DFT results

In the lab, CsSnCl3 (Pm-3m) shows a volume of 33.35 Å³/atom (diffraction). Within DFT (PBE), trigonal CsSnCl3 (cesium tin chloride) (P-3m1) is found to have a volume of 44.9 Å³ per atom.
CuCr2Se3Cl (P41) was studied in r²SCANh, where its volume equals 20.2 Å³ per atom.